YbMnS2 in R-3m
functional: DFT (r2SCAN)
volume: 19.5 Å³ per atom

Mn₃FeGaSe₆ in P6₃, #173
functional: DFT (r2SCAN)
volume: 25.4 Å³ per atom

BaSnSb₂ in I4̄2d, #122
functional: DFT (PBE)
volume: 38.9 Å³ per atom

Cu₄Mn₇O₁₆ in C2/m, #12
functional: hybrid DFT (HSE06)
volume: 10.4 Å³ per atom

Ba₃Mg₄Cd₂Sb₆ in P3̄m1, #164
functional: DFT (PBE)
volume: 33.0 Å³ per atom

LiCoO₂ in Cccm, #66
functional: r2SCAN+U
volume: 8.1 Å³ per atom
experiment: LiCoO2 (R-3m): volume = 8.06 Å³/atom (diffraction)

LaPtTe in Pnma
functional: DFT (PBE)
volume: 29.2 Å³ per atom

Sc3PtO in Pm-3m
functional: DFT (PBE)
volume: 16.3 Å³ per atom